Crystal; Space group; System; Theory; Remark; Result; experiment
ZrPtPdIn; Imm2; -; LDA; -; density of states within about 0.4 eV of the Fermi level 0.585 states/eV per atom; -
Pb2SeTe; Pmm2; +2.4% uniaxial strain along [010]; optB88-vdW; -; volume 33.4 Å³/atom; -
magnesium metavanadate; C2/m; -1.6% biaxial strain in the (001) plane; r²SCAN; doubtful: this method may have relaxed the cell to another structure than the given one; "lattice constant a 9.599 Å; lattice constant b 3.389 Å; lattice constant c 7.112 Å; density 3.212 g/cm³; mean distance to the nearest neighbour 1.730 Å; shortest distance from O to its first shell of neighbours 1.623 Å"; MgV2O6 (C2/m): a = 9.28, b = 3.501, c = 6.731 Å (powder, X-ray diffraction, on the paper's own axes)
RbK3Na2As2; P3m1; -3% uniaxial strain along [11-20]; N12-SX; -; "calculated smallest direct gap 0.643 eV; energy relative to the unstrained cell 3.249 meV/atom; uniaxial stress, positive in tension -1.036 GPa"; -
Sc3FeRh2; P4/mmm; -; r²SCAN; "doubtful; without LO-TO splitting"; top optical phonon 306 cm-1; -
LaAg2Ga2; I4/mmm; -; HSE12s; without LO-TO splitting; top optical phonon 221 cm-1; -
Al2PSb; P-4m2; +2% biaxial strain in the (110) plane, other dimensions held; MACE-MPA-0 (machine-learned potential); -; "energy relative to the unstrained cell 9.238 meV/atom; mean in-plane stress, positive in tension 2.836 GPa"; -
CsAlSe2; C2/c; -; HSE06; -; calculated smallest direct gap 3.794 eV; -